DFT results

F2PtS6 (C2/m, monoclinic) by r2SCAN+rVV10 -> calculated lowest direct band-gap energy E_dir 2.072 eV
Ag4S7Te (P1, triclinic), (001) plane strained biaxially by +3.6%, remaining dimensions unchanged by AM05 -> calculated lowest direct band-gap energy E_dir 1.416 eV
NiAs-type magnesium telluride (P6_3/mmc, hexagonal), +0.5% biaxial strain parallel to (0001) by GW (G₀W₀@r2SCAN) -> calculated lowest direct band-gap energy E_dir 3.158 eV; vs experimental value: unstrained MgTe (F-43m): band gap 3.6 eV
3R-gallium selenide, +3% [11-20]/[1-100] shear strain by evGW@r2SCAN -> calculated lowest direct band-gap energy E_dir 2.473 eV; vs experimental value: unstrained GaSe (R3m): band gap 2.0 eV
ScCoH6 (R-3m) by WC -> calculated lowest direct band-gap energy E_dir 0.938 eV
rhombohedral potassium niobate (R3m, rhombohedral) by r2SCAN -> calculated lowest direct band-gap energy E_dir 3.660 eV
Zn6S3Se2Te (R3m) by PBEsol -> calculated lowest direct band-gap energy E_dir 0.246 eV
BrClILa (R3m, rhombohedral) by BEEF-vdW -> calculated lowest direct band-gap energy E_dir 1.939 eV
CdCu2S2Se2Sn (C2, monoclinic), (001) plane strained biaxially by +1.5%, remaining dimensions unchanged by M06-2X -> calculated lowest direct band-gap energy E_dir 3.576 eV
CuAu-ordered silver indium sulfide by HSE06 -> calculated lowest direct band-gap energy E_dir 1.332 eV; vs experimental value: AgInS2 (chalcopyrite, I-42d): band gap 1.9 eV (298 K, low-temperature form)
Ag2SSiTe2 (Cmc2_1, orthorhombic) by HSE06 -> calculated lowest direct band-gap energy E_dir 1.651 eV
Zn2Ga3AlO8 (R-3m), +3% biaxial strain in the (0001) plane by HSE06 -> calculated lowest direct band-gap energy E_dir 4.295 eV